DFT results

Ga4GeSb2Se (space group I-42m) by r2SCAN+rVV10 and r2SCAN => effective mass of the hole polaron 0.30 m_e
diamond-cubic Ge (space group Fd-3m), Al-In pair (Al_Ge–In_Ge) by HSE => transition level ε(0/-) measured from the VBM 0.11 eV, transition level ε(0/-) measured down from the CBM 0.64 eV, transition level ε(-/2-) measured from the VBM 0.41 eV, transition level ε(-/2-) measured down from the CBM 0.34 eV
MgPd2F8 (space group C2/m) by r2SCAN shifted to the HSE06 gap => Abbe no. 7.1
Ta3I7 (space group Cmce) by r2SCAN+rVV10 shifted to the HSE06 gap => absorption coefficient at 589 nm from direct transitions 18 per μm
MgS (space group P63mc), hole-type charge carriers by r2SCAN with spin–orbit coupling => largest ratio of power factor to scattering time at room temperature 12 ×10¹⁰ W/(m K² s), largest ratio of power factor to scattering time at 600 K 34 ×10¹⁰ W/(m K² s)
Be3Pt/SiO2 stack by r²SCAN (remark: a learned potential made the glass) => work of adhesion W_ad for rigid separation 2.124 J m-2
ThICl (space group P21/m) by r2SCAN+rVV10 => occupied Cl 3p band centre relative to the VBM -5.09 eV
a-LaAlO3, Se at the Al position (Se_Al) by HSE (remark: this method missed its lab check; a learned potential made the glass) => standard deviation of the vertical 0 → +1 trap level above the valence band edge, taken over sites 0.31 eV
Hf3Au2Ga4 (space group C2/m) by r²SCAN => zz component of the Au electric-field-gradient tensor in its principal axis system 10.8 ×10²¹ V/m², η_Q(Au) 0.11, magnitude of the Au quadrupole coupling constant 142 MHz, highest ν_NQR(Au) 71.4 MHz
aluminate sodalite Cd4Al6O12S, hole-type charge carriers by HSE06 with spin–orbit coupling (remark: The holes are so heavy that they may hop rather than move in bands, which the calculation assumes) => thermopower at room temperature for a doping level of 1e+18 cm⁻³ 844 uV/K, thermopower at room temperature for a doping level of 1e+19 cm⁻³ 646 uV/K, thermopower at room temperature for a doping level of 1e+20 cm⁻³ 447 uV/K, thermopower at room temperature for a doping level of 1e+21 cm⁻³ 247 uV/K
geversite (PtSb2), r²SCAN-relaxed geometry by r2SCAN+DMFT at 600 K with a fixed double counting, paramagnetic => theoretical E_gap 0.00 eV; vs experimental value: band gap 0.11 eV (10 K)
Fe8Co2Rh (space group C2/m) by r2SCAN with spin–orbit coupling => magnetocrystalline anisotropy constant 0.019 MJ/m³, E_MAE 0.0015 meV per magnetic atom
MgCo2NiC (space group P4/mmm) by r2SCAN with spin–orbit coupling => m_L(Co) with spins along the c direction 0.051 Bohr magnetons
VPd11 (space group Cmmm) by r2SCAN with spin–orbit coupling => magnetocrystalline anisotropy constant 0.34 MJ/m³, E_MAE 0.38 meV per magnetic atom
GaPO3S (space group P1), at a temperature of 600 K by r²SCAN => 90% thermal conductivity accumulation frequency at 100 nm grain size 140 1/cm
BaH2SiP4O14 (space group P-1), at a temperature of 600 K by r²SCAN => lattice thermal conductivity along the a axis within a single 100 nm grain 2.5 W/(m·K)
HgMn3O7 (space group R-3) by r2SCAN+U => magnitude of the Mn quadrupole coupling constant 13.8 MHz, highest ν_NQR(Mn) 3.71 MHz
Ag7SeF5 (space group Cmcm) by r²SCAN => zz component of the Se electric-field-gradient tensor in its principal axis system -7.13 ×10²¹ V/m², η_Q(Se) 0.31
LiCaGaF6 (space group P-31c), electrons in the conduction band by r2SCAN with spin–orbit coupling => largest ratio of power factor to scattering time at 900 K 16 ×10¹⁰ W/(m K² s)
PdAuZn (space group I4mm) by r²SCAN => zz component of the Au electric-field-gradient tensor in its principal axis system -3.11 ×10²¹ V/m², η_Q(Au) 0.00
Ag3SnP7 (space group P21/m) by r2SCAN with spin–orbit coupling (remark: The undoped crystal's own electrons and holes change the coefficient by 10 μV/K or more up to 10¹⁸ per cm³ at 600 K and up to 10¹⁹ at 900 K, and the second set's often at heavier doping and lower temperature too. Those values hang on the gap, and on giving electrons and holes the same relaxation time. r2SCAN usually makes a gap too narrow. HSE06 gives these bands a gap of 1.09 eV) => intrinsic conductivity normalised by the relaxation time τ at room temperature 3e-06 ×10¹⁸ per Ω m s
U3Pt3Sn4 (space group I-43d) by r²SCAN => zz component of the Pt electric-field-gradient tensor in its principal axis system -4.73 ×10²¹ V/m², η_Q(Pt) 0.91
RaGd2F8 (space group C2/m) by r2SCAN with spin–orbit coupling => orbital magnetic moment of gadolinium with spins along the b axis 0.014 Bohr magnetons, orbital moment μ_L of Gd for spins parallel to [1 0 −0.80] 0.014 Bohr magnetons
Zr3Ir2Sn3 (space group P-62m) by r²SCAN => magnitude of the Ir quadrupole coupling constant 332 MHz, highest ν_NQR(Ir) 166 MHz